| Compound | Symmetry | System | Functional | Remark | Result | measured |
|---|---|---|---|---|---|---|
| NiCu3 | Pmmn | (001) surface, 12.9 Å film | DFT-PBEsol | doubtful | average DOS within approximately ±0.2 eV of the Fermi level 0.440 states/eV per atom | - |
| SrCoSi | P4/nmm | - | DFT-PBEsol | - | enthalpy of formation -0.52 eV/atom | - |
| Pt$_{2}$PdTe$_{3}$Se$_{3}$ | P31m | - | DFT (LDA) | - | calculated energy gap 0.00 eV | - |
| Cu$_{3}$GaAl$_{2}$Se$_{6}$ | C2 | point defect Sn$_\text{Al}$ (site 1 of 3), 1 in 8 | DFT-HSE06 | doubtful: it includes the strain energy of another functional's geometry | substitutional energy 2.66 eV | - |
| Y6PdCu5 | Cmmm | Mn substituting for Cu (site 2 of 3), 1 in 15 | DFT-PBEsol | - | average DOS within approximately ±0.4 eV of the Fermi level 0.756 states/eV per atom; degree of spin polarisation around E$_{F}$ -10.11 %; total magnetic moment per cell 3.158 Bohr magnetons; highest spin moment of any atom 3.380 Bohr magnetons | - |
| Nb$_{4}$VMn$_{5}$(110) slab | P4/mmm | 6.3 Å film | DFT-PBEsol | doubtful | net spin moment 0.38 μB/atom | - |
| Sr$_{2}$Mn$_{2}$SnO$_{8}$(110) slab | C2/m | 10.4 Å film | r²SCAN+rVV10 | - | valence band maximum below the vacuum level 4.72 eV | - |
| Heusler TiCu$_{2}$Al | - | point defect Ga$_\text{Ti}$, 25% Ga | DFT-r2SCAN | - | cell length a 5.980 Å; average nearest-neighbor distance at the 8-coordinate dopant site 2.558 Å; lattice volume change on a per-atom basis -0.047 % | - |
| K$_{2}$CuCoH$_{6}$ | - | thin (11$\bar{2}$0)-oriented layer, about 11 Å thick (on the ordered crystal's own axes), with Br for the outermost H | DFT-r2SCAN | - | conduction band minimum below the vacuum level 4.97 eV | - |
| Al$_{4}$GeSiO$_{10}$ | Amm2 | point defect Vac$_\text{Al}$[0] (site 1 of 2), 48-atom cell | r²SCAN+D3(BJ) | - | highest spin moment of any atom 0.643 Bohr magnetons | - |
| SnGe$_{4}$C | I$\bar{4}$m2 | - | PET-OMAD-S (machine-learned potential) | - | lowest Γ-point phonon frequency excluding acoustic modes (imaginary reported as negative) 54.23 cm-1 | - |
| SiBiSe$_{3}$ | R$\bar{3}$ | point defect In$_\text{Si}$, 1 in 6 | HISS | doubtful | total magnetic moment per cell 1 Bohr magnetons | - |
| YAu$_{2}$Ga$_{2}$(100) slab | I4/mmm | 7.9 Å film | rMS-RPBEl | doubtful: it includes the strain energy of another functional's geometry | surface energy per unit area 1.11 J/m^2 | - |
| K$_{2}$S$_{3}$(100) slab | Cmc2$_{1}$ | 10.8 Å film | DFT (LDA) | - | calculated energy gap 1.36 eV | - |
| GaAl3As2SbP | Pm | - | PET-OMAD-S+D3(BJ) (machine-learned potential) | - | longitudinal sound velocity v$_{l}$ (polycrystalline) 5.313 km s⁻¹; transverse acoustic velocity v$_{T}$ in polycrystalline form 2.905 km s⁻¹; Debye temperature (elastic) 339.8 K | - |
| NaCoF$_{3}$(110) slab | Cmcm | 5.7 Å film | DFT-HSE06 | - | surface energy per unit area 0.54 J/m^2 | - |
| GdCu$_{2}$In | - | thin (110)-oriented layer, about 9 Å thick, with Ti for the outermost Gd | DFT-r2SCAN | - | net spin moment 1.04 μB/atom | - |
| Cs$_{2}$PdTe$_{2}$(010) slab | Immm | 8.2 Å film | HSEsol+SOC | doubtful: it includes the strain energy of another functional's geometry | surface energy per unit area 0.30 J/m^2 | - |
| AgAuCl$_{4}$ | C2/c | - | HSE06+D3 | - | calculated direct gap E$_{g}$,dir 2.139 eV | - |
| ZrGaSe | P4/nmm | (100) surface, 5.5 Å film | DFT-r2SCAN | - | surface energy per unit area 1.45 J/m^2 | - |
| CdZn$_{4}$S$_{3}$Se$_{2}$(100) slab | I$\bar{4}$m2 | 3.9 Å film | PET-OMat-S (machine-learned potential) | - | surface energy per unit area 0.26 J/m^2 | - |
| ordered In$_{0.5}$Al$_{0.5}$Sb(11$\bar{2}$0) slab | R3m | 11.2 Å film | r²SCAN+rVV10 | - | conduction band minimum below the vacuum level 4.12 eV | - |
| ilmenite NiTiO$_{3}$ | - | - | r²SCAN+rVV10 | - | highest spin moment of any atom 1.630 Bohr magnetons | ordered moment = 2.25 μB (powder, for Ni, neutron diffraction) |
| orthorhombic BeSiN$_{2}$(100) slab | Pna2$_{1}$ | 12.4 Å film | WC | - | conduction band minimum below the vacuum level 3.18 eV | - |
| Y$_{4}$N$_{2}$Te$_{3}$(010) slab | C2/m | 8.1 Å film | HLE16 | - | conduction band minimum below the vacuum level 3.62 eV | - |
| Cd2Mg3HgZn2S8 | C2 | - | DFT-PBEsol | - | m$_{h}$* (harmonic average over directions) 0.413 m0; excess enthalpy over a mechanical mixture of C2 CdHg$_{2}$ZnS$_{4}$ and C2 CdMg$_{2}$ZnS$_{4}$ -0.313 meV atom⁻¹ | - |
| AuAsO$_{4}$ | C2/c | - | DFT-r2SCAN | - | bulk modulus B 28 GPa | - |
| Pt$_{2}$NiCuAl$_{6}$(010) slab | Cm | 4.1 Å film | DFT-HSE06 | - | calculated energy gap 0.00 eV | - |
| CaZnPH(11$\bar{2}$0) slab | P6$_{3}$mc | 6.0 Å film | BLYP | - | calculated energy gap 1.35 eV | - |
| ordered YTe₀.₁₂₅Se₀.₁₂₅S₀.₇₅ | No. 71 | - | BEEF-vdW | - | average DOS within approximately ±0.4 eV of the Fermi level 0.385 states/eV per atom; excess enthalpy over a mechanical mixture of Cmmm Y$_{4}$SeS$_{3}$ and Cmmm Y$_{4}$TeS$_{3}$ 1.895 meV atom⁻¹ | - |
| BaIrAlO$_{6}$(11$\bar{2}$0) slab | P312 | 10.1 Å film | r²SCAN+D3(BJ) | - | conduction band minimum below the vacuum level 5.65 eV | - |
| Ba$_{2}$P(110) slab | Fd$\bar{3}$m | 11.6 Å film | HISS | - | WF 2.20 eV | - |